| Crystal | Space group | Case | Method | Remark | Result | measured |
|---|---|---|---|---|---|---|
| Fe4CoPt2Ni | P4mm | - | r2SCAN meta-GGA | - | density of electronic states g(E) within roughly 0.2 eV on either side of the Fermi level 0.629 states/eV per atom; spin polarisation of the electronic states near the Fermi level -57.71 %; maximum local spin moment 3.306 Bohr magnetons | - |
| GaAl2P2Sb | Imm2 | Sn substitutional on Sb, 1 out of 5 | r2SCAN meta-GGA | - | cell parameter a 3.997 Å; lattice constant b 4.003 Å; cell parameter along the c axis 17.33 Å; ⟨d⟩ from the doped site to its 4 NNs 2.587 Å; volume change per atom 0.036 % | - |
| Ti2Si5C7 | R3m | - | DFT (PBEsol) | - | single-crystal elastic constant C13 93.69 GPa; single-crystal elastic constant C33 418.1 GPa; single-crystal elastic constant C44 38.86 GPa; polycrystalline Poisson's ratio ν (Hill average) 0.311 | - |
| BaLaNO | Pmc2_1 | - | HLE16 | - | ⟨ε∞⟩ 4.503; directionally averaged long-wavelength refractive index 2.122 | - |
| CsRbK2Ca4Sb4 | I4mm | - | vdW-DF2 | - | electron band mass 0.21 m_0 | - |
| UCoAl | P-62m | (10-10) surface, 16.7 Å thick | DFT (PBEsol) | doubtful | magnetic moment per atom 0.4 μB/atom | - |
| SrIr2In9 | P6/mmm | neutral In-on-Ir antisite, 36-site supercell | r2SCAN+D3(BJ)-ATM+SOC | - | density of electronic states g(E) within roughly 0.4 eV on either side of the Fermi level 0.323 states/eV per atom | - |
| Be2SnSiSbAs3 | P1 | - | DFT (PBEsol) | - | atomic volume 22 Å³ per atom | - |
| Ca2Pd3Sb | P6_3/mmc | (10-10) surface, 9.7 Å thick | DFT-LDA | - | WF 2.6 eV | - |
| Ca2SnO4 | Pbam | (100) surface, 11.5 Å thick | r2SCAN+rVV10 | - | conduction band minimum below the vacuum level 3.7 eV | - |
| Sr3Fe2O4Cl2 | I4/mmm | neutral vacancy on the Fe sublattice, 33-site supercell | DFT (PBEsol) | - | density of electronic states g(E) within roughly 0.4 eV on either side of the Fermi level 0.307 states/eV per atom; spin polarisation of the electronic states near the Fermi level -79.59 %; net spin magnetic moment per cell 15.39 Bohr magnetons; maximum local spin moment 2.940 Bohr magnetons | - |
| Mg3YCu3 | P6_3/m | - | DFT (PBEsol) | without LO-TO splitting | maximum zone-center phonon frequency (no LO-TO splitting) 288 cm^-1 | - |
| CsCl-type RhIn | - | Cr substitutional on Rh, 1 out of 16 | DFT (PBEsol) | - | ΔE_sub 1.8 eV | - |
| La5Sn3I | P6_3/mcm | - | r2SCAN meta-GGA | - | cell parameter a 9.795 Å; cell parameter along the c axis 7.154 Å | a = 9.673, c = 6.987 Å |
| MgH4O2I2 | C2/m | - | GW (G0W0 from r2SCAN) | - | computed widest gap in the density of states around EF 6.263 eV; computed occupied-unoccupied gap 6.263 eV | - |
| ZnSnBi2 | I-42d | In substitutional on Sn, 1 out of 8 | DFT-LDA | - | density of electronic states g(E) within roughly 0.4 eV on either side of the Fermi level 0.190 states/eV per atom | - |